{"compound": "trigonal Sr₂Au₃Ga₆", "space_group": "P31m", "system": "neutral Au self-interstitial, 33-atom cell, from the pure elements", "method": "SevenNet-0 (machine-learned potential)", "formation enthalpy [eV]": 0.3}
{"compound": "hexagonal Zr₃CoAl₃Sn₂", "space_group": "P-62m", "system": "(10-10) slab, 18.1 Å film", "method": "DFT-r2SCAN", "E_surf [J/m2]": 1.1}
{"compound": "rhombohedral Ru₄Ir", "space_group": "R-3m", "method": "r²SCAN-L", "DOS near E_F (about ±0.4 eV) [states/eV per atom]": 1.028}
{"compound": "GaS", "space_group": "R-3m", "system": "Ti substituting for Ga, 25% Ti", "method": "PBE0", "theoretical highest occupied to lowest unoccupied eigenvalue gap [eV]": 0.000}
{"compound": "orthorhombic Li₃Sb (trilithium antimonide)", "space_group": "Immm", "method": "DFT-r2SCAN", "average volume per atom [Å³/atom]": 18, "measured": "Li3Sb (Fm-3m): volume 17.64 Å³/atom (diffraction)"}
{"compound": "4H-BaRuO3", "space_group": "P63/mmc", "system": "Fe substituting for Ru, 1 in 8", "method": "DFT-r2SCAN", "remark": "doubtful: the cells may be in different spin or electronic states, so their differences needn't come from the stated change", "DOS near E_F (about ±0.4 eV) [states/eV per atom]": 0.301}
{"compound": "hexagonal SrTe (strontium monotelluride)", "space_group": "P6₃/mmc", "system": "(10-10) slab, 4.0 Å film", "method": "DFT (LDA)", "VBM depth below vacuum [eV]": 4.8}
{"compound": "TiSnS4", "space_group": "Imma", "system": "(110) surface, 5.0 Å film", "method": "revTPSS", "remark": "doubtful: it includes the strain energy of another functional's geometry", "E_surf [J/m2]": 0.3}
{"compound": "triclinic Ge₁₅C", "space_group": "P1", "method": "DFT-r2SCAN", "DOS near E_F (about ±0.4 eV) [states/eV per atom]": 0.059}
{"compound": "tetragonal Sc₂RuCo", "space_group": "P4/mmm", "system": "(110) slab, 8.8 Å film", "method": "HISS", "remark": "doubtful: it includes the strain energy of another functional's geometry", "E_surf [J/m2]": 2.3}
{"compound": "NbCo2Cu", "space_group": "Fm-3m", "method": "vdW-DF2", "remark": "doubtful: it includes the strain energy of another functional's geometry", "ΔH_f [eV/atom]": 0.0}
{"compound": "orthorhombic sodium fluoborate", "system": "(100) slab, 3.4 Å film", "method": "r²SCAN+D4", "electron affinity (EA) [eV]": 1.0}
{"compound": "hexagonal Mg₁₅Si", "space_group": "P-6m2", "system": "neutral Mg-site vacancy (site 5 of 5), 48-atom cell, Si-rich", "method": "OFR2", "remark": "doubtful: it includes the strain energy of another functional's geometry", "formation enthalpy [eV]": 0.8}
{"compound": "Rh5NiAl4", "space_group": "P4/mmm", "system": "neutral Al vacancy (8-fold site), 40-atom cell", "method": "DFT-r2SCAN", "average outward breathing displacement of the defect's nearest neighbours [Å]": -0.021, "maximum host-atom displacement [Å]": 0.125}
{"compound": "rhombohedral CsIBr₂ (cesium dibromoiodate(I))", "space_group": "R-3m", "system": "(10-10) slab, 14.8 Å film", "method": "r²SCAN+D4+SOC", "remark": "doubtful: it includes the strain energy of another functional's geometry", "E_surf [J/m2]": 0.2}
{"compound": "trigonal Co₂NiCu", "space_group": "P3m1", "system": "neutral Co-site vacancy (next to 9 Co and 3 Ni), 36-atom cell, from the pure elements", "method": "MACE-MPA-0 (machine-learned potential)", "formation enthalpy [eV]": 1.6}
{"compound": "tetragonal AgCu₉", "space_group": "P4/m", "method": "SevenNet-l3i5 (machine-learned potential)", "ΔH_f [eV/atom]": 0.0}
{"compound": "tetragonal Cd₃HgS₄", "space_group": "P-4m2", "system": "I dopant on a S site (next to 4 Cd), 1 in 16", "method": "PET-OMat-S+D3(BJ) (machine-learned potential)", "ΔE_sub [eV]": 0.4}
{"compound": "rhombohedral RbScS₂", "space_group": "R-3m", "system": "(11-20) slab, 11.4 Å film", "method": "DFT-HSE06", "electron affinity (EA) [eV]": 1.9}
{"compound": "orthorhombic Mo₂Si₃C₅", "space_group": "Imm2", "system": "(010) slab, 22.9 Å film", "method": "DFT-r2SCAN", "theoretical E_gap [eV]": 0.0}
{"compound": "trigonal ScHf₃N₂", "space_group": "P-3m1", "method": "r²SCAN+D3(BJ)", "DOS near E_F (about ±0.4 eV) [states/eV per atom]": 0.649}
{"compound": "CuIn5", "space_group": "I4/mcm", "system": "Au substituting for Cu, 1 in 4", "method": "PET-OMat-S (machine-learned potential)", "ΔE_sub [eV]": -0.7}
{"compound": "monoclinic MgZn₃SeTe₃", "space_group": "Cm", "method": "DFT-HSE06", "theoretical max. energy gap near E_F [eV]": 1.998, "theoretical highest occupied to lowest unoccupied eigenvalue gap [eV]": 1.998}
{"compound": "cubic La₂Zr₂O₇ (lanthanum zirconium oxide)", "space_group": "Fd-3m", "method": "TPSSh", "theoretical max. energy gap near E_F [eV]": 5.030, "theoretical highest occupied to lowest unoccupied eigenvalue gap [eV]": 5.030}